Calculated properties

Compound	Symmetry	Case	Theory	Remark	Static dielectric constant	experiment
SnSi3O8	C2/m	-	r2SCAN meta-GGA	-	13.4	-
ScAl3N4	Cm	-	DFT (PBEsol)	-	10.2	Al0.75Sc0.25N (wurtzite, P63mc): static permittivity = 12.5 (film, along c, impedance spectroscopy)
t-HfO2	-	at 4 GPa	DFT (PBE)	doubtful	78.2	HfO2 (phase not stated) at ambient pressure: static permittivity = 25 (298 K)
wurtzite ZnS	P63mc	+3% uniaxial strain along [1-100]	DFT (PBE)	-	9.4	unstrained ZnS (sphalerite, F-43m): static permittivity = 8.3 (mineral)
w-BN	-	-1% biaxial strain in the (11-20) plane	DFT (PBEsol)	-	6.7	unstrained BN (cubic): static permittivity = 7.1 (polycrystal, 298 K, hot-pressed compact of crystallites, infrared reflectivity oscillator analysis)
AlGa2ScO6	R3	-	DFT (PBE)	-	17.0	-
Cs3BrI2	P4/mmm	-	DFT (PBEsol)	-	8.1	-
SnSrO3	Pm-3m	on the lattice of SrTiO3	DFT (PBEsol)	-	25.7	unstrained SnSrO3 (Pnma): static permittivity = 12 (ceramic)